First-principles data

Within GGA-PBEsol, Y5ScRh3Pd3 in Imm2 is found to have a mean density of states in a window of roughly ±0.4 eV centred on EF of 0.546 states/eV per atom, a shear modulus (VRH average) of 36.99 GPa, an aggregate Young's modulus Y (VRH) of 100.1 GPa, a highest zone-center phonon frequency of the computed cell of 217.5 cm⁻¹, an E_mix (ref. Sc2RhPd and Y2RhPd, both Fm-3m) of 13.35 meV/atom and a Poisson's ratio (Voigt–Reuss–Hill average) of 0.352.
Within r²SCAN, the Ti2V4W3(10-11) surface in P-3m1 (film thickness 10.2 Å) (remark: doubtful) is found to have a magnetic moment of 0.47 μB/atom.
A neutral Ga interstitial in In3GaPSb3 in R3m (32-atom cell, from the pure elements) was studied in HSE (remark: doubtful: it includes the strain energy of another functional's geometry), where its formation energy E_f equals 1.72 eV.
Neutral N_i in Au2Ag7InSn2 in P3m1 (48 atoms/cell) was studied in r²SCAN, where its largest displacement of a host atom equals 0.194 Å.
Within r²SCAN, the Rh3Cu7(110) surface in C2/m (film thickness 3.5 Å) is found to have a γ_surf of 2.08 J/m^2.
Nb8As3P5 in Amm2 was studied in mBEEF, where its calculated E_LUMO − E_HOMO equals 0.000 eV.
Te4Bi3AsCl4 in Cm was studied in rev-vdW-DF2 (remark: doubtful: it includes the strain energy of another functional's geometry), where its E_mix (ref. TeAsCl and TeBiCl, both P63mc) equals 13.17 meV/atom.
P_Se (next to 3 Pt) in ZrPtSe4 in C2/m (site fraction 1/24) was studied in rVV10, where its energy of substitution equals 0.40 eV.
A neutral P vacancy (site 1 of 4) in PbP2O6 in P21/c (72-atom cell, from the pure elements) was studied in WC (remark: doubtful: it includes the strain energy of another functional's geometry), where its formation energy E_f equals 10.17 eV.
Within GGA-PBEsol, TiMoCu in P4/nmm is found to have a c33 of 310.3 GPa, a c44 of 79.99 GPa, a Poisson's ratio (Voigt–Reuss–Hill average) of 0.300, a longitudinal wave velocity of the polycrystalline aggregate of 6.128 km/s, a polycrystalline transverse sound velocity of 3.278 km/s and an elastic Debye temperature θD of 450.3 K.
Cu_Sn in ilmenite-type CaSnO3 (site fraction 1/6) was studied in PBEsol+SOC, where its cell spin magnetic moment equals 1 Bohr magnetons, its largest single-site spin moment (m_max) equals 0.377 Bohr magnetons and its maximum absolute m_orb over all atomic sites equals 0.029 Bohr magnetons.
Na_Pt (site 1 of 2) in D024 TiPt3 (with 8.33% sodium) was studied in HSE12s (remark: doubtful: the average over energy may be far from the value at the Fermi level itself, and can even change the other way), where its mean density of states in a window of roughly ±0.4 eV centred on EF equals 0.286 states/eV per atom.
The (100) surface of Cu2HfS3 in P21/m (6.0 Å film) was studied in r²SCAN, where its calculated bandgap equals 0.94 eV.
Neutral V_W in LiInW2O8 in C2/c (48 atoms/cell) was studied in HSE, where its calculated largest gap near EF equals 3.637 eV and its calculated E_LUMO − E_HOMO equals 3.637 eV.
Within HSE, the Hf2TaSi2(100) surface in P4/mbm (film thickness 6.8 Å) is found to have a calculated bandgap of 0.00 eV.
Within HSE, NaAuI3 in C2/m is found to have a calculated bandgap of 1.27 eV.
An ultrathin sheet of ZrVTe4 was studied in GGA-PBEsol, where its E_vac − EF equals 4.83 eV.
Within r²SCAN, neutral V_Mg in MgZnSSe in P63mc (32 atoms/cell) is found to have a mean outward relaxation of the nearest neighbours around the defect of -0.003 Å and a largest displacement of a host atom of 0.106 Å.
the MgSc2Hf(10-10) surface in R-3m (film thickness 5.5 Å) was studied in rVV10, where its mean density of states in a window of roughly ±0.2 eV centred on EF equals 1.578 states/eV per atom.
Within GGA-PBEsol, the (11-20) surface of PdAg in P-6m2 (5.6 Å film) is found to have a γ_surf of 1.61 J/m^2.
Within GGA-PBEsol, the TlSe-type InGaTe2(100) surface (film thickness 4.1 Å) is found to have an electron affinity χ of 4.46 eV.
Ba2ZnPAs in P21/m was studied in GGA-PBEsol, where its effective mass of electrons equals 0.30 m_e.
Within r²SCAN, Cd_Ag (site 1 of 3) in Ag2Cu in P-3m1 (site fraction 1/24) is found to have a mean density of states in a window of roughly ±0.4 eV centred on EF of 0.266 states/eV per atom.
N substituting for O (5-fold site) in Na2UO4 in Pbam (12.5% N) was studied in HSE, where its calculated E_LUMO − E_HOMO equals 1.612 eV and its largest single-site spin moment (m_max) equals 0.513 Bohr magnetons.
A film, in (110) orientation, of Mg3PdZn (approximately 9 Å thick, indexed in the ordered unit cell, with Al on the outermost Mg sites) was studied in GGA-PBEsol, where its mean density of states in a window of roughly ±0.2 eV centred on EF equals 0.353 states/eV per atom.
Within BEEF-vdW, a neutral Ru vacancy in Ru3Ge7 in Im-3m (40-atom cell) is found to have a mean density of states in a window of roughly ±0.4 eV centred on EF of 0.323 states/eV per atom.
Within LDA, the (100) surface of V6Mo in C2/m (17.8 Å film) is found to have a mean density of states in a window of roughly ±0.2 eV centred on EF of 1.471 states/eV per atom.
Within LDA, P substituting for As in VMn2As in Fm-3m (1 in 8) (remark: doubtful: it includes the strain energy of another functional's geometry) is found to have an energy of substitution of -1.07 eV.
Within HSE, Rb4RhO4 in C2/m is found to have a largest single-site spin moment (m_max) of 1.711 Bohr magnetons and an optical transition energy (median) of 7.752 eV.
Within r2SCAN+rVV10, the Cd2OTe(110) surface in I-42d (film thickness 6.1 Å) is found to have an E_vac − E_VBM of 5.44 eV.
Within SOGGA, Mg4La2PdPt in Amm2 is found to have a mean density of states in a window of roughly ±0.4 eV centred on EF of 0.571 states/eV per atom and an E_mix (ref. Mg2LaPd and Mg2LaPt, both Cmcm) of 0.481 meV/atom.
Within B1WC, Cd substituting for Hg in montroydite (HgO) in Pnma (1 in 16) is found to have a calculated largest gap near EF of 2.172 eV and a calculated E_LUMO − E_HOMO of 2.172 eV. As measured, undoped HgO (Pnma) has a band gap of 1.9 eV (powder).